When ReB2 (P63/mmc) is measured, a = 2.901, c = 7.482 Å (hexagonal ReB2 type, powder X-ray diffraction). According to HSE06, hexagonal ReB₂ has a length of lattice vector a of 2.889 Å and a cell parameter along the c axis of 7.444 Å.